Simulation summary

At the HSE12 level, NbSeS (No. 156) (3 + 3 superlattice) shows a density of states within about 0.4 eV of the Fermi level of 0.576 states/eV per atom.
At the r²SCAN level, C15 NbCr₂ shows a reflectance at 589 nm of 64.61 %, a refractive index at 589 nm of 4.957, a refractive index at 193 nm of 0.960 and an extinction coefficient at 193 nm of 2.800.
At the vdW-DF2 level, SrLi₂O₂ (No. 141) shows a volume of 14.4 Å³/atom.
At the HSE06 level, Fe₂InS₂ (No. 139) shows a calculated band gap of 0.00 eV.
According to HSE06, TiNbC (P3m1) (1 + 1 superlattice) has a formation energy of -0.68 eV/atom.
At the HSE06 level, Hf₂SiGeO₈ (No. 13) (2 + 2 superlattice) shows a density of 7.324 g/cm³, a mean distance to the nearest neighbour of 1.747 Å, a lattice constant a of 5.572 Å, a lattice constant b of 9.340 Å, a lattice constant c of 5.575 Å and a β of the conventional cell of 113.7 °.
At the r2SCAN+D3(BJ) level, a two-dimensional (2D) nanosheet of Po₂Bi₂S shows a calculated smallest direct gap of 1.072 eV.
As measured, Ba2BiSbO6 (C2/m) has a volume of 15.54 Å³/atom (diffraction). At the PBEsol level, Ba₂BiSbO₆ (No. 12) (1 + 1 superlattice) shows a volume of 15.6 Å³/atom.
According to PBEsol+DMFT, MgFePdPt (Pmmm) (1 + 1 superlattice) has a largest lasting moment of a d shell in the paramagnet of 2.804 μB and a largest instantaneous moment of a d shell of 2.925 μB.
At the r²SCAN level, Pd₂Pt₂NiCu₃ (No. 123) (2 + 2 superlattice) shows a volume of 13.3 Å³/atom.
According to SevenNet-l3i5+D3(BJ) (machine-learned potential), Hg₄SeTe₃ (No. 156) has a volume of 33.9 Å³/atom.
According to PBEsol, Ru2BiSb (P21/c) (2 + 2 superlattice) has a volume of 19.0 Å³/atom.
At the LDA level, HfIrNiSi₃ (No. 160) shows a density of states within about 0.4 eV of the Fermi level of 0.305 states/eV per atom.
At the PBEsol level, NdReGe (No. 129) (remark: doubtful) shows a density of states within about 0.4 eV of the Fermi level of 2.588 states/eV per atom.
According to r2SCAN-L, Fe₂Co₄ZnSi (No. 129) (2 + 2 superlattice) has a density of states within about 0.4 eV of the Fermi level of 0.346 states/eV per atom, a spin polarisation near the Fermi level of 15.42 % and a largest spin moment on one atom of 2.754 μB.
According to PBEsol, AgHgAlGaO₄ (No. 187) (2 + 2 superlattice) has a formation energy of -1.63 eV/atom.
At the r²SCAN level, La₄PTeSe₂ (No. 10) shows a density of states within about 0.4 eV of the Fermi level of 0.467 states/eV per atom.
According to PBEsol, LaRhBC (No. 129) has a formation energy of -0.40 eV/atom.
According to vdW-DF2, RhBiS (No. 198) (remark: doubtful: it includes the strain energy of another functional's geometry) has a formation energy of -0.25 eV/atom.
At the LDA+U level, Sr₂MnZnO₂SeS (No. 156) (1 + 1 superlattice) shows a calculated band gap of 1.77 eV.
Experimentally, SiO2 (phase not stated) has a band gap of 9.0 eV (indirect). According to r2SCANh, beta-cristobalite SiO₂ (No. 122) has a calculated band gap of 7.30 eV.
At the PBEsol level, Be₄IrAl (No. 216) (remark: doubtful) shows a mean electronic relative permittivity of 17.54 and a long-wavelength refractive index (mean over directions) of 4.188.
According to HSE06, LaRuGe (P4/nmm) has an elastic constant C33 of 75.95 GPa, an elastic constant C44 of 22.98 GPa, a Poisson's ratio (Hill average) of 0.259, a longitudinal speed of sound in a polycrystal of 4.023 km/s, a transverse speed of sound in a polycrystal of 2.294 km/s and an elastic Debye temperature of 270.3 K.
According to r2SCAN+rVV10, TiVMo₂Se₄Te₄ (No. 156) (1 + 1 superlattice) has a formation energy of -0.63 eV/atom.